DFT results

| Compound | Space group | Case | Theory | Result | measured |
|---|---|---|---|---|---|
| Na2NbNO6 | No. 155 | at 2.5 GPa | GGA-PBEsol | relative change in volume ΔV/V0 -8.795 % | - |
| Hf2GeSiO8 | No. 82 | - | HSE06@PBE | theoretical smallest direct gap 6.691 eV | - |
| Ta2O5 | Pmmn | - | LDA | mass density 7.706 g/cm³; avg. NN distance rNN 1.925 Å; cell parameter a 3.821 Å; b lattice parameter 12.95 Å; unit-cell parameter c 3.848 Å; shortest Ta–X distance (X any atom) 1.895 Å | Ta2O5 (rhombic): density = 8.2 g/cm³ |
| cubic PbTiO3 | - | - | MACE-MPA-0+D3(BJ) (machine-learned potential) | V/N 12.3 A^3/atom | PbTiO3 (P4mm): volume = 12.66 Å³/atom (90 K, diffraction) |
| FeCoNi2 | No. 51 | - | GGA-PBE | magnetic moment 1.36 μ_B/atom | - |
| TaWSSe3 | No. 156 | -0.75% biaxial strain in the (0001) plane | optB88-vdW | density of states N(E) averaged over approximately EF ± 0.2 eV 0.435 states/eV per atom; strain energy per atom 1.708 meV/atom; average in-plane stress (tensile positive) -1.721 GPa | - |
| Mg2SnGeO6 | No. 146 | +2% biaxial strain in the (11-20) plane, other dimensions held | GGA-PBE | avg. NN distance rNN 1.997 Å; shortest O–neighbor distance in the first coordination shell 1.910 Å; longest O bond length in the first coordination shell 2.225 Å | - |
| La2GeSiO7 | No. 8 | - | SevenNet-0 (machine-learned potential) | V/N 15.6 A^3/atom | - |
| ZrFeAuIn | No. 99 | - | PET-OMat-S (machine-learned potential) | formation energy per atom -0.21 eV/atom | - |
| Ta2NbW3 | No. 65 | +2% biaxial strain in the (001) plane, other dimensions held | r²SCAN | density of states N(E) averaged over approximately EF ± 0.2 eV 0.758 states/eV per atom; strain energy per atom 21.37 meV/atom; average in-plane stress (tensile positive) 9.834 GPa | - |
| SnSi5 | No. 156 | +2.4% shear strain between [0001] and [11-20] | HSE | theoretical band gap Eg 0.48 eV | - |
| SiO2 | No. 1 | -1% biaxial strain in the (001) plane | HSE06@PBE | theoretical smallest direct gap 7.509 eV | unstrained SiO2 (P42/mnm): optical gap = 8.75 eV (single crystal, 290 K, optical absorption threshold) |
| B2 TiCu | - | - | PET-OMat-S (machine-learned potential) | bulk elastic modulus 123 GPa | - |
| ZnSnPbCl6 | No. 149 | on the lattice of CdSnPbCl6 | GGA-PBE | theoretical smallest direct gap 1.694 eV | - |
| fluorite-type SnO2 | - | on the lattice of ZrO2 | GGA-PBE | theoretical band gap Eg 0.29 eV | unstrained SnO2 (tetragonal, P42/mnm): band gap = 3.54 eV (300 K) |
| RhAuPb4 | No. 97 | +1.6% uniaxial strain along [110] | GGA-PBEsol | V/N 23.5 A^3/atom | - |